First-principles data

ordered Sn0.5Ge0.5O in Cmc21 by HSE06 -> calculated Eg 2.28 eV
arsenopyrite FeAsS by GW (G0W0@PBE) -> calculated Eg 1.00 eV [lab value: band gap 0.78 eV]
ScPO4 in I-4, on the lattice of AlPO4 by r²SCAN0 -> calculated Eg 8.49 eV [lab value: unstrained ScPO4 (I41/amd): optical gap 7.5 eV (powder, exciton peak in VUV luminescence excitation spectrum)]
W2Mo2SSe7 in Cm, biaxially strained by +1.5% in the (100) plane, cell otherwise fixed by r²SCAN+rVV10 -> calculated Eg 0.85 eV
ordered Sr0.5Ca0.5O in R-3m by HSE06@PBE -> calculated Eg 5.22 eV
HfTaB2 in P4/mmm, at the lattice parameters of HfTaC2 by LDA -> calculated Eg 0.00 eV
Zr4Al3C6 in P63/mmc, +3% strain applied along the [0001] axis by r2SCAN -> calculated Eg 0.00 eV
Cu2InAlO4 in R-3m, +2% uniaxial strain along [0001] by PBE -> calculated Eg 0.62 eV
TiPI in P3m1, pressure: 1 GPa by LDA -> calculated Eg 0.51 eV
CuBF4 in Cmcm by PBE -> calculated Eg 1.98 eV
CdMg5O6 in Cm by PBE -> calculated Eg 2.10 eV
ordered Hf1.5Zr1.5N2 in C2/m, +1.5% strain applied along the [001] axis by PBE -> calculated Eg 0.00 eV
MgSnZnO3 in P3m1 by HSE06 -> calculated Eg 1.78 eV
Zr3Si3N8 in P-6, at the lattice parameters of Ge3Si3N8 by HSE06@PBE -> calculated Eg 2.15 eV
Rb2SrSnIBr5 in Pmmm, pressure: 1 GPa by LDA -> calculated Eg 0.79 eV
ordered Cd0.5Zn0.5S in P3m1, at the lattice parameters of CdZnSe2 by LDA -> calculated Eg 0.93 eV
Se2MoO9 in Cmmm, pressure: 6 GPa by PBE -> calculated Eg 0.00 eV
InGa3P4 in R3m, +1.5% biaxial strain in the (0001) plane by HSE06 -> calculated Eg 1.81 eV
InGaAl2Sb4 in Pm, -0.5% uniaxial strain along [001] by PBE0@PBE -> calculated Eg 1.46 eV
Ni3Cu3Sn2 in Pmm2, -0.5% uniaxial strain along [001] by PBEsol -> calculated Eg 0.00 eV
BaGa2As2 in P21/c, pressure: 3 GPa by HSE03 (remark: doubtful: the k-points may have missed a band edge, or a crossing of bands) -> calculated Eg 1.63 eV
Fe2CoNi in Cm by LDA -> calculated Eg 0.00 eV
CdSnS3 in R32, +3% shear strain between [0001] and [11-20] by LDA -> calculated Eg 0.00 eV
CuAu-ordered Ga0.5Al0.5As, -1% strain applied along the [001] axis by GW (G0W0@PBE) -> calculated Eg 1.84 eV